crystal, symmetry, case, theory, remark, result, experiment
Bi4AgCoHf12, P-62m, -, DFT (PBE), -, electronic density of states near the Fermi level (within about 0.4 eV) 0.600 states/eV per atom; ΔH_mix relative to Hf6CoBi2 (P-62m) and Hf6AgBi2 (P-62m) -28.98 meV per atom, -
AlIn5P5As, P3m1, "Cd substituting for Al (Cd_Al), 1 in 4", r2SCAN meta-GGA, -, substitutional energy 1.6 eV, -
ZrHf3O8, P1, -, r2SCAN meta-GGA, doubtful, hole effective mass (harmonic mean over directions) 2.529 m0, -
Cr2InAgO8, I-4, "neutral H in an interstitial position (H_i), 24-atom cell, from the pure elements", DFT (PBE), doubtful, formation enthalpy -0.5 eV, -
β-ZrNCl, -, -, DFT-LDA, -, average volume per atom 16 A^3/atom, volume = 17.29 Å³/atom (diffraction)
SnSi5(010), Imm2, "5.9 Å film, hydrogen-capped", PW91, -, ionisation energy 4.4 eV, -
Sn5Li2(100), P4/mbm, 15.3 Å film, r2SCAN meta-GGA, -, electronic density of states near the Fermi level (within about 0.2 eV) 0.374 states/eV per atom, -
MoSeTe, P6_3mc, "atomically thin sheet, 1 layer", rev-vdW-DF2, doubtful, conduction band minimum below the vacuum level 4.4 eV, -